First-principles data

[HSE06] monoclinic Ti4S3O3 in C2: magnetic moment = 0.40 μB per atom
[optB88-vdW] rhombohedral ordered SrGa0.5Al0.5 in R3m (remark: doubtful: differences from other cells or methods may come from unequal k-meshes, smearings or other settings): lowest q = 0 optical phonon frequency ν_opt (minus sign if imaginary) = 70.04 cm^-1
[PET-OMat-S (machine-learned potential)] rhombohedral ordered AlAs0.2Sb0.8 in R3m (remark: without LO-TO splitting): highest Γ-point phonon frequency = 348 cm^-1
[HSE06] PtAu2 in C2/m: lowest q = 0 optical phonon frequency ν_opt (minus sign if imaginary) = 76.76 cm^-1
[HSEsol] monoclinic IrV in P21/m, in the NbIr lattice: calculated bandgap = 0.00 eV
[r²SCAN] AlAs in P42/mnm (remark: without LO-TO splitting): highest Γ-point phonon frequency = 379 cm^-1; vs lab value: AlAs (zinc blende, F-43m): highest zone-centre phonon 363 cm⁻¹ (Raman)
[PBEsol] orthorhombic AlScSrTeSe3 in Aem2: volume per atom = 28.3 A^3/atom
[r2SCAN+D3(BJ)] trigonal MoCl6 in P-31m, under an applied pressure of 1.5 GPa: calculated bandgap = 1.04 eV
[PBEsol+SOC] trigonal MoTiP2 in P-3m1: N(E) within ~0.2 eV of E_F = 0.450 states/eV per atom, avg. Fermi velocity v_F = 3.135 10⁵ m/s
[MACE-MPA-0 (machine-learned potential)] cubic NbAlPbSrO6 in F-43m: Debye characteristic temperature from elastic data = 512.6 K
[MACE-MPA-0 (machine-learned potential)] orthorhombic Bi4O4TeS in Cmmm: compression modulus = 88 GPa
[optB88-vdW] Ru4PtAl5 in P4/mmm (remark: doubtful: it includes the strain energy of another functional's geometry): formation energy = -0.72 eV atom⁻¹
[PBEsol] CsInZrF6 in C2 (remark: doubtful): cell length c = 5.764 Å
[r²SCAN] 4H-ZnS in P63mc, uniaxial [0001] strain of +1%, laterally clamped: calculated bandgap = 2.68 eV; vs lab value: unstrained ZnS (4H, P63mc): band gap 3.85 eV
[PBEsol] tetragonal ordered Mg0.5Zn0.5Te in P-4m2, under biaxial strain of +1.5% in the (100) plane: lowest q = 0 optical phonon frequency ν_opt (minus sign if imaginary) = 51.59 cm^-1
[rSCAN] Al2PbBr6 in R3, on the lattice of Ga2PbBr6: calculated smallest valence-to-conduction band gap at the same k-point = 2.921 eV
[PET-OMAD-S (machine-learned potential)] orthorhombic CdPb3Te4 in Pmmm, under biaxial strain of -1% in the (001) plane: volume per atom = 31.4 A^3/atom
[r²SCAN] trigonal Zn2TaTi3 in P-3m1: ρ_0λ along c = 10.26 10⁻¹⁶ Ω m²
[r²SCAN] orthorhombic Al2Ga3P3Sb2 in Imm2: volume per atom = 23.5 A^3/atom
[GFN1-xTB (tight binding)] trigonal WTiSSe3 in P3m1 (remark: doubtful: it relaxed to a cell whose proportions differ from the given one's by over 8%): stiffness matrix element C33 = 84.90 GPa, stiffness matrix element C44 = 0.96 GPa, VRH Poisson's ratio = 0.358
[CAM-B3LYP] trigonal Mg2Ag2Sr3P4 in P-3m1, under biaxial strain of +1% in the (10-10) plane: volume per atom = 23.9 A^3/atom
[HISS] cubic GaZr6Si in Pm-3: volume per atom = 20.5 A^3/atom
[r²SCAN] TlBiTe2 in R3m: lowest q = 0 optical phonon frequency ν_opt (minus sign if imaginary) = 36.86 cm^-1, average κ_L at 300 K = 0.600 W m⁻¹ K⁻¹, lattice contribution to the thermal conductivity normal to the c axis at 300 K = 0.663 W m⁻¹ K⁻¹, isotropic average of the lattice thermal conductivity tensor at 300 K in the absence of isotopic disorder = 0.600 W m⁻¹ K⁻¹
[PBEsol] tetragonal SnIn2CuSr in I4mm (remark: without LO-TO splitting): highest Γ-point phonon frequency = 200 cm^-1